Simulation summary

| compound | symmetry | case | functional | remark | theoretical E<sub>gap</sub> [eV] | measured |
|---|---|---|---|---|---|---|
| Cd2Si2PSbAs2 | C2 | +1% uniaxial strain along [010] | r2SCAN0 | - | 2.09 | - |
| GaCl | Cmcm | - | LDA (VWN) | doubtful: the gap is so narrow that the bands may be crossed or inverted | 0.07 | - |
| Hg<sub>3</sub>ZnS<sub>3</sub>Se | P3m1 | - | mTASK | - | 0.56 | - |
| In2N | R-3m | - | HSEsol | - | 0.00 | - |
| Zr<sub>2</sub>NiGe | P2<sub>1</sub>/m | - | DFT-HSE06 | - | 0.00 | - |
| Ba<sub>2</sub>ZnWO<sub>6</sub> | Fm-3m | +1.2% (110) biaxial strain | r2SCAN+SOC | - | 3.35 | - |
| 3R-MoSe<sub>2</sub> | R3m | +1.2% (0001) biaxial strain | HSE06+D3(BJ) | - | 1.24 | MoSe2 (3-layer polytype, R3m): optical gap 1.51 eV (nanostructure, 2 layers, photoluminescence) |
| LiBSiO<sub>4</sub> | I-4 | - | DFT-r2SCAN | - | 7.42 | - |